Calculated properties

Calculations on CGe2Si5 in I-42m with HSE06 yield a calculated bandgap energy of 0.7 eV.
Experimentally, unstrained AlP (cubic, F-43m) has a density of 2.4 g/cm³ (300 K). Experimentally, unstrained AlP (zincblende, F-43m) has a = 5.463 Å (300 K). With r2SCAN, we obtain for cubic aluminum phosphide ((111) plane strained biaxially by -1.6%) a length of lattice vector a of 5.430 Å, a density of 2.406 g/cm³, a mean distance to the closest neighbouring atom of 2.346 Å, a d_min(P–first shell) of 2.346 Å, a longest P bond length in the first coordination shell of 2.366 Å and a strain along the (111) plane normal of 0.834 %.
With r2SCAN, we obtain for Mg7HgO8 in Pmmm (remark: doubtful) a harmonic mean of the directional hole effective masses of 0.924 m_e.
When PtO2 (P-3m1) is measured, the band gap is 1.3 eV (film, optical). With DD-r2SCANH, we obtain for beta-PtO2 in Pnnm a calculated bandgap energy of 1.1 eV.
Calculations on Na4ZnAs2 in R-3m with PET-MAD-S 1.6 (machine-learned potential) yield a bulk modulus B of 23 GPa.
Calculations on Hf3Ru6In2Ga in Immm with PBEsol yield a bulk modulus B of 207 GPa.
Calculations on NbRhGe in F-43m with r2SCAN yield an average volume per atom of 17 A^3/atom.
With vdW-DF3-opt1, we obtain for TiRh7 in Fm-3m (+3% biaxial strain in the (001) plane) a near-Fermi-level density of states (DOS, window half-width ≈ 0.2 eV) of 0.963 states/eV per atom, an energy difference ΔE with respect to the unstrained lattice of 30.35 meV atom⁻¹ and an average in-plane normal stress (+ tensile, − compressive) of 11.14 GPa.
Calculations on Ga2AlPSb2 in Imm2 with PET-OMat-S (machine-learned potential) yield a heat of formation of -0.2 eV/atom.
With PBEsol0, we obtain for Tl2PdHgI6 in C2/m a calculated bandgap energy of 2.7 eV.
With PBEsol, we obtain for AgTl2AsTe2 in I-4m2 (remark: without LO-TO splitting) a highest phonon wavenumber at q = 0 (without LO–TO splitting) of 174 cm⁻¹.
Calculations on KLaS2 in R-3m (+1.5% uniaxial strain along [1-100]) with revTPSS yield an energy difference ΔE with respect to the unstrained lattice of 1.325 meV atom⁻¹ and a uniaxial tensile stress (negative in compression) of 1.007 GPa.
Calculations on Ta2MnFeRu4 in I4/mmm with HSE06 yield a near-Fermi-level density of states (DOS, window half-width ≈ 0.2 eV) of 0.252 states/eV per atom, a spin polarization P close to the Fermi level of 52.08 % and a maximum atom-resolved spin moment of 4.150 μ_B.
Calculations on Sr2MnO2Cl2 in I4/mmm (+1.6% uniaxial strain along [001], other dimensions held) with PET-OMat-S (machine-learned potential) (remark: without LO-TO splitting) yield a highest phonon wavenumber at q = 0 (without LO–TO splitting) of 498 cm⁻¹.
Calculations on SrCuF4 in I4/mcm with SevenNet-l3i5 (machine-learned potential) yield a lowest zone-center optical phonon frequency (negative if imaginary) of 81.55 cm⁻¹.
With HSE06, we obtain for La3AuGa2 in P4/mmm (-2.25% biaxial strain in the (001) plane) a near-Fermi-level density of states (DOS, window half-width ≈ 0.2 eV) of 0.670 states/eV per atom, an energy difference ΔE with respect to the unstrained lattice of 3.054 meV atom⁻¹ and an average in-plane normal stress (+ tensile, − compressive) of -0.842 GPa.
Calculations on BaMg3Te4 in Pm-3m with LDA yield an average volume per atom of 30 A^3/atom.
With r2SCAN+SOC, we obtain for AcGaF6 in R-3m (at 4 GPa) a calculated bandgap energy of 7.4 eV.
Calculations on Li2CdSiSe3Te in Cm with r2SCAN yield a static relative permittivity of 9.
Calculations on InScAl6N8 in P3m1 with r2SCAN yield an average volume per atom of 11 A^3/atom.
With PBEsol, we obtain for CeZrPd2Sb2 in C2/m (+1.5% strain applied along the [11-20] axis) a longest Pd bond length in the first coordination shell of 2.909 Å and an average transverse strain of -0.530 %.
With HSE06, we obtain for Nb2Mn3Ge in R-3m (remark: doubtful) an average volume per atom of 16 A^3/atom.
With r2SCAN, we obtain for Na3LiBr4 in Pm-3m an average volume per atom of 25 A^3/atom.
With AM05, we obtain for NaSnAlF6 in P1 an average volume per atom of 14 A^3/atom.
Calculations on SrCaI4 in P2/m ((100) plane strained biaxially by -2%) with HSE06+D3 yield a calculated direct band gap of 4.741 eV, an energy difference ΔE with respect to the unstrained lattice of 3.401 meV atom⁻¹ and an average in-plane normal stress (+ tensile, − compressive) of -0.618 GPa.
With r2SCAN-L, we obtain for MnIrCoGe in F-43m a near-Fermi-level density of states (DOS, window half-width ≈ 0.2 eV) of 0.268 states/eV per atom, an average Fermi velocity of 5.847 10⁵ m/s, a spin polarization P close to the Fermi level of 93.46 % and a maximum atom-resolved spin moment of 3.417 μ_B.
Calculations on In2Al2PSb3 in P-4m2 with PBEsol yield a harmonic mean of the directional hole effective masses of 0.103 m_e, a G_Hill of 27.15 GPa, a Young's modulus (Voigt–Reuss–Hill average) of 69.62 GPa, a c11 of 95.31 GPa and a c12 of 23.67 GPa.
Calculations on MgZnGeO4 in Imma with PET-OMat-S+D3(BJ) (machine-learned potential) yield an average volume per atom of 11 A^3/atom.
With DD-r2SCANH, we obtain for BaSr3Mg2As4 in Cm (uniaxial strain ∥ [001]: +1.5%, transverse dimensions constant) a calculated bandgap energy of 2.0 eV.
Calculations on SrCu in R-3m with r2SCAN (remark: without LO-TO splitting) yield a highest phonon wavenumber at q = 0 (without LO–TO splitting) of 174 cm⁻¹.
With LDA, we obtain for half-Heusler NbIrSn (remark: doubtful) a harmonic mean of the directional hole effective masses of 0.366 m_e.
Calculations on HfAuAl in Amm2 with MACE-MPA-0 (machine-learned potential) yield a max. Γ phonon freq. (computed cell) of 341.6 cm⁻¹.